Computed values

| Compound | Space group | System | Method | Remark | Result | measured |
|---|---|---|---|---|---|---|
| Nb4Mn | I4/m | - | DFT-r2SCAN | - | crystal density 8.567 g cm⁻³; ⟨dNN⟩ 2.707 Å; unit-cell parameter a 7.211 Å; c lattice constant 3.180 Å; Nb-site bond length averaged over the 14 nearest neighbours 2.971 Å | - |
| Sr6AsP2At3 | C2/m | -1% uniaxial strain along [100] | PET-MAD-S 1.6 (machine-learned potential) | - | volume per atom 37.1 Å3/atom | - |
| NbTiMoS6 | P3m1 | (0001) in-plane biaxial strain of -2% | r2SCAN+D3(BJ) | - | volume per atom 18.1 Å3/atom | - |
| C7H4F2Se | P21/m | pressurized to 1 GPa | r2SCAN+D4 | - | calculated bandgap energy 1.27 eV | - |
| ZrGeTe4 | Cmc21 | pressurized to 1.5 GPa | DFT-HSE06 | - | calculated bandgap energy 0.64 eV | ZrGeTe4 (Cmc21) at ambient pressure: band gap = 0.5 eV (photoresponse onset) |
| Cs2NaZnF6 | Fm-3m | (111) in-plane biaxial strain of +1% | DFT-HSE06 | - | volume per atom 17.3 Å3/atom | - |
| MoPt4Ni3 | I4/mmm | pressurized to 3 GPa | DFT-r2SCAN | - | electronic DOS in a window of about ±0.2 eV centered on the Fermi energy 1.262 states/eV per atom | - |
| InAl4As4Sb | I-4m2 | pressurized to 8 GPa | DFT-PBEsol | - | volume per atom 22.7 Å3/atom | - |
| ZrMoSi | Pnma | (001) in-plane biaxial strain of +1.5% | DFT-r2SCAN | - | volume per atom 17.2 Å3/atom | - |
| RbTaP2O8 | C2/m | +1.5% uniaxial strain along [001] | AM05 | doubtful | directional harmonic mean hole mass ⟨1/mh*⟩⁻¹ 3.630 m_e | - |
| Ca2IrO4 | I4/mmm | - | OFR2 | - | volume per atom 12.7 Å3/atom | Ca2IrO4 (P-62m): volume = 11.70 Å³/atom (diffraction) |
| PtPd2Cu | P4/mmm | - | DFT-r2SCAN | - | volume per atom 14.2 Å3/atom | - |
| CsUZrTe5 | Pmma | under +2.25% shear between [001] and [010] | HISS | doubtful | net spin moment 0.30 μB/atom | - |
| CuNb13O33 | C2/m | (100) in-plane biaxial strain of +1.5% | DFT-HSE06 | - | longest Cu–neighbour distance in the first coordination sphere 1.815 Å; out-of-plane strain ε⊥ for the (100) orientation -1.236 % | - |
| Ti4O5 | I4/m | +3% uniaxial strain parallel to [001] | DFT-r2SCAN | - | electronic DOS in a window of about ±0.2 eV centered on the Fermi energy 0.392 states/eV per atom; energy difference ΔE with respect to the unstrained lattice 11.61 meV per atom; applied uniaxial stress (σ > 0 for tension) 12.00 GPa | - |
| NaAgMnTe2 | Cm | - | N12-SX | - | max. atomic spin moment ms 4.269 Bohr magnetons | - |